DFT results

Within DFT (r2SCAN), alpha-Fe is found to have an elastic Debye temperature of 426.9 K. Experimentally, it has a Debye temperature of 453 K (calorimetric, heat capacity Debye fit). BaSrTiSnO6 [P4/nmm] was studied in rigid-ion Morse (force field), where its elastic Debye temperature equals 534.3 K. delta-NbN was studied in PET-MAD-S 1.6 (machine-learned potential), where its elastic Debye temperature equals 456.6 K. Measurements on NbN (Fm-3m) find a Debye temperature of 363 K (calorimetric, heat capacity). Within PET-OMat-S (machine-learned potential), Ba2FeSnO6 [Cmmm] (remark: doubtful) is found to have an elastic Debye temperature of 478.8 K. Zn2SSe [R-3m] was studied in DFT-PBEsol, where its elastic Debye temperature equals 349.3 K. Within DFT-PBE, WN [P-6m2] (lattice parameters set to TaN values) is found to have an elastic Debye temperature of 437.6 K. AuAlSe2 [P63/mmc] was studied in DFT-PBE, where its elastic Debye temperature equals 212.1 K. In4Al2As5Sb [Cm] was studied in PET-OMAD-S (machine-learned potential), where its elastic Debye temperature equals 250.2 K. Within PET-MAD-S 1.6 (machine-learned potential), GaAl3B2P6 [Cm] is found to have an elastic Debye temperature of 619.3 K. full-Heusler MnCo2Ga was studied in DFT-PBEsol, where its elastic Debye temperature equals 483.4 K. Experimentally, it has a Debye temperature of 360 K (L21 full Heusler, single crystal, calorimetric, specific heat). wurtzite AlSb was studied in revPBE+D3(BJ), where its elastic Debye temperature equals 287.4 K. In the lab, AlSb (F-43m) shows a Debye temperature of 292 K (referred to 0 K). SiGe [P63/mmc] was studied in SevenNet-l3i5 (machine-learned potential), where its elastic Debye temperature equals 281.4 K. δ1-MoN was studied in DFT (r2SCAN), where its elastic Debye temperature equals 682.7 K. SnGe8Si [Cm] was studied in SevenNet-0 (machine-learned potential), where its elastic Debye temperature equals 187.8 K. NbGe2 [I4/mmm] was studied in DFT-PBEsol, where its elastic Debye temperature equals 506.7 K. ZrHf2N4 [R3m] was studied in DFT-PBEsol, where its elastic Debye temperature equals 446.5 K. Within DFT-PBEsol, NiAg2Zn [P4/mmm] is found to have an elastic Debye temperature of 320.8 K. Within PET-OMAD-S (machine-learned potential), B5P3AsSb [R3m] is found to have an elastic Debye temperature of 684.0 K. PdO2 [I41/amd] was studied in MACE-MPA-0 (machine-learned potential), where its elastic Debye temperature equals 387.1 K. B2 AuMn was studied in rVV10 (remark: not the ground state), where its elastic Debye temperature equals 209.5 K. Within DFT-PBEsol, TaVC2 [P4/mmm] is found to have an elastic Debye temperature of 706.3 K. LiBPbO4 [I-4] was studied in DFT-PBEsol, where its elastic Debye temperature equals 351.3 K. Within PBE+D3(BJ), In2GaSb2As [Imm2] (remark: doubtful) is found to have an elastic Debye temperature of 221.9 K. Within DFT-PBEsol, Si [Ia-3] (remark: doubtful) is found to have an elastic Debye temperature of 634.3 K. Measurements on it find a Debye temperature of 517 K (polycrystal, calorimetric, low-temperature heat capacity).